* ordered Sn0.5Si4.5C (space group Cm): DFT (PBE) electronic DOS in a window of about ±0.4 eV centered on the Fermi energy 0.262 states/eV per atom
* ordered In0.5Al0.5Sb0.5As0.5 (space group Pmn2_1): PW91 electronic DOS in a window of about ±0.4 eV centered on the Fermi energy 0.024 states/eV per atom
* TiTaSi2 (space group Immm): DFT (r2SCAN) electronic DOS in a window of about ±0.2 eV centered on the Fermi energy 0.432 states/eV per atom, average v_F 5.808 10⁵ m/s
* Sr3P4 (010) (space group Fdd2), 12.9 Å film: DFT (PBEsol) surface energy per unit area 0.6 J/m²
* rhombohedral Cr2S3 (space group R-3), As substituting for S, 1 in 18: DFT (r2SCAN) net spin magnetic moment per cell 1.028 Bohr magnetons, maximum atom-resolved spin moment 2.999 Bohr magnetons
* MgSn3PbSe3Te2 (space group Cm): SevenNet-0 (machine-learned potential) ω_max(Γ) of the simulation cell 203.4 cm^-1
* TiVCo6N2 (space group Fm-3m): WC net magnetic moment μ 0.7 μB per atom
* SrPd2Ge2 (space group I4/mmm): MACE-MPA-0 (machine-learned potential) mean atomic volume 20 Å3/atom
* ordered PdSi0.25Ge0.75 (space group I4mm): rSCAN (remark: doubtful: it includes the strain energy of another functional's geometry) E_f -0.4 eV atom⁻¹
* bismuth(III) chloride (space group Pm-3m): DFT (r2SCAN) mean atomic volume 39 Å3/atom [experiment: BiCl3 (Pna21): volume = 27.58 Å³/atom (diffraction)]
* ordered GeS0.5Te0.5 (010) (space group Cm), 8.0 Å film: PET-OMat-S (machine-learned potential) surface energy per unit area 0.2 J/m²
* diantimony tritelluride (space group R-3m), 2D slab, 1 layer: DFT-LDA ionisation energy 5.2 eV
* PbMgSe2 (space group R-3m): WC computed smallest valence-to-conduction band gap at the same k-point 0.886 eV
* Mg3Zn2CdO6 (space group P31m), Ga substituting for Zn, 1 in 6: DFT (PBEsol) computed largest gap near E_F 1.234 eV, computed HOMO-LUMO gap 0.000 eV
* Pb3S2Se (110) (space group I4/mmm), 11.9 Å film: LAK ionisation energy 4.5 eV
* cubic strontium zirconium trioxide, O-site N (N_O), 4.17% N: DFT (PBE) unit-cell edge length a 4.179 Å, average bond length at the dopant site (2 nearest neighbors) 2.082 Å, atomic volume change ΔΩ/Ω_0 0.502 %
* strontium digallide (space group P6/mmm), neutral Ga monovacancy (V_Ga), 24-atom cell, Sr-rich: DFT (PBE) (remark: doubtful: it includes the strain energy of another functional's geometry) formation enthalpy 0.6 eV
* ordered HgS0.5Se0.5 (space group P3m1): SevenNet-l3i5 (machine-learned potential) mean atomic volume 29 Å3/atom
* In3P2As (space group P-3m1), In-site Cd (Cd_In) (next to 3 As and 3 P), 16.7% Cd: DFT (r2SCAN) electronic DOS in a window of about ±0.4 eV centered on the Fermi energy 0.458 states/eV per atom
* HfSnO4 (space group Pmma), O-site N (N_O) (next to 1 Hf and 1 Sn), 6.25% N: DFT (r2SCAN) net spin magnetic moment per cell 1 Bohr magnetons, maximum atom-resolved spin moment 0.676 Bohr magnetons
* ZrSnS4 (space group P2/m), 2D slab, 5 layers: B3LYP computed electronic band gap 1.3 eV
* alpha-quartz GeO2 (space group P3221), (0001) surface, 9.5 Å film: PBE0@PBE computed smallest valence-to-conduction band gap at the same k-point 5.370 eV [experiment: bulk GeO2 (hexagonal, quartz type, P3121): band gap = 6.6 eV]
* rutile hafnium(IV) oxide, neutral O monovacancy (V_O), 24-atom cell, Hf-rich: DFT (PBE) (remark: doubtful: it includes the strain energy of another functional's geometry) formation enthalpy 1.6 eV
* tin(IV) oxide (space group P3_221): PBEsol+D3 (remark: doubtful: it includes the strain energy of another functional's geometry) E_f -1.4 eV atom⁻¹ [experiment: SnO2 (tetragonal, P42/mnm): formation enthalpy = -580.7 kJ/mol (298 K)]